First-principles data

Within DFT-PBEsol, Ir1 Ni2 Pd1 Si2 in P4mm (remark: without LO-TO splitting) is found to have a highest Γ-point phonon frequency of 445 cm-1. CuC₂NH₂I in P-1 was studied in BEEF-vdW, where its volume equals 16.8 Å^3/atom. Ge1 Li2 Mg1 Se4 in I-4 was studied in B3PW91, where its volume equals 24.7 Å^3/atom. Within r2SCAN+rVV10, LaNiBN in P4/nmm is found to have a calculated electronic band gap of 0.00 eV. In the lab, it shows a band gap of 0 eV (a metal, no gap). Within DFT-PBEsol, C1 N3 Nb2 W2 in P3m1 is found to have an elastic stiffness coefficient c33 of 795.6 GPa, an elastic stiffness coefficient c44 of 267.3 GPa, a ν_VRH of 0.223, a longitudinal sound speed in the polycrystalline material of 7.526 km/s, a v_t (polycrystal) of 4.492 km/s and a Debye temperature (elastic) of 678.5 K. Ti3VSi2 in Cmmm was studied in MS1, where its calculated electronic band gap equals 0.00 eV. Within hybrid DFT (HSE06), Mo3P in Pm-3n (on the lattice of V3P) is found to have a DOS near E_F (about ±0.2 eV) of 0.391 states/eV per atom. Li3PTeSe3 in Cm (+0.75% biaxial strain in the (100) plane) was studied in M08-SO, where its calculated minimum direct band gap equals 4.577 eV. Within DFT-PBEsol, Na2LiGaI4 in I4/mmm is found to have a heat of formation of -1.15 eV atom⁻¹. Within DFT (r2SCAN), Al1 As1 In1 P1 in R3m is found to have a G_H of 38.96 GPa, a Young's modulus (Voigt–Reuss–Hill average) of 99.05 GPa, an elastic stiffness coefficient c11 of 132.0 GPa, an elastic stiffness coefficient c12 of 46.52 GPa and an elastic stiffness coefficient c13 of 37.70 GPa. Within DFT (r2SCAN), Bi2 Cs2 O5 in P1 (-0.75% uniaxial strain parallel to [100]) is found to have a volume of 22.8 Å^3/atom. KGaTe2 in I-42d was studied in DFT (r2SCAN) (remark: without LO-TO splitting), where its highest Γ-point phonon frequency equals 212 cm-1. Within DFT (r2SCAN), Au2 Ca1 Sr1 Zn1 in Imm2 (+2% uniaxial strain parallel to [001]) is found to have a lattice parameter along the a axis of 4.232 Å, a lattice parameter b of 6.332 Å, a unit cell dimension c of 9.237 Å, a calculated density of 7.877 g/cm3, a mean NN distance of 2.882 Å and a shortest Sr–X distance (X in the first shell) of 3.202 Å. Within DFT-PBEsol, C1 N1 Na1 O1 in R3m (at 2.5 GPa) is found to have a harmonic mean of the directional hole effective masses of 2.187 m_e. Within PET-MAD-S 1.6+D3(BJ) (machine-learned potential), Ag2 Ba2 F2 Se1 Te1 in P4mm is found to have a wavenumber of the lowest-lying optical phonon at the Brillouin zone centre (negative if imaginary) of 55.05 cm-1. Within SCAN0, Ca3 O1 Si1 in Imma (+2% biaxial strain in (001), no Poisson relaxation) is found to have a calculated electronic band gap of 1.33 eV. Experimentally, unstrained Ca3 O1 Si1 (Imma) has a band gap of 0.87 eV (powder, diffuse reflectance).